GGA-PBEsol gives cubic HgGa (space group P2₁3) a theoretical bandgap of 0.00 eV.
PBE+D3(BJ) predicts that Ga4Al4N7As (space group Pm) has a theoretical bandgap of 0.00 eV.
In experiments on AlAs (F-43m), the band gap is 2.16 eV. HSE06@PBE predicts that WZ aluminum arsenide has a theoretical bandgap of 2.36 eV.
GGA-PBEsol gives tetragonal HfZrPb₂O₆ (space group P4mm) a theoretical bandgap of 2.13 eV.
HSEsol predicts that orthorhombic TiSiO₄ (titanium orthosilicate) (space group Cmmm) has a theoretical bandgap of 2.59 eV.
HSE gives tetragonal AlScY₂O₆ (space group P4/mmm) (in the unit cell of La₂ScAlO₆) a theoretical bandgap of 3.72 eV.
Experimentally, PbS0.5Se0.5 (alloy, Fm-3m) has a band gap of 0.33 eV (300 K). r²SCAN gives Pb2SSe (space group P4/mmm) a theoretical bandgap of 0.57 eV.
As measured, unstrained InP (F-43m) has a band gap of 1.41 eV. GW (G0W0 from PBE) predicts that zinc-blende indium phosphide (space group F4̄3m) (uniaxial [111] strain of -1%) has a theoretical bandgap of 1.25 eV.
GGA-PBEsol predicts that monoclinic ZrNb₃CN₃ (space group Pm) (+2.4% (001) biaxial strain, out-of-plane dimension fixed) has a theoretical bandgap of 0.00 eV.
PBEsol0 gives cubic Al₄ZnCdO₈ (space group F4̄3m) (under 20 GPa) a theoretical bandgap of 6.26 eV.
HSE06@PBE gives orthorhombic HfSi₂O₆ (space group C222) (strained +1.8% in shear between [100] and [010]) a theoretical bandgap of 6.75 eV.
RPBE gives monoclinic TiTa₅C₃Si₃ (space group Cm) (-2.25% equibiaxial strain in (001)) a theoretical bandgap of 0.00 eV.
DFT-LDA gives orthorhombic Al₆CuRu₅ (space group Cmmm) (uniaxial [001] strain of -3.6%) a theoretical bandgap of 0.00 eV.
GGA-PBE gives cesium silver antimony chloride double perovskite (space group Fm3̄m) a theoretical bandgap of 1.40 eV.
Experiment gives unstrained CuC2N2S2 (triclinic chain structure, P-1) a band gap of 1.3 eV (powder, diffuse reflectance). PBE+D3(BJ) gives triclinic CuC₂N₂S₂ (space group P1̄) (+1% equibiaxial strain in (010)) a theoretical bandgap of 0.00 eV.
HSE03 gives SnWS3Se (space group P3m1) (+2% biaxial strain in the (0001) plane, other dimensions held) (remark: doubtful: the gap is so narrow that the bands may be crossed or inverted) a theoretical bandgap of 0.13 eV.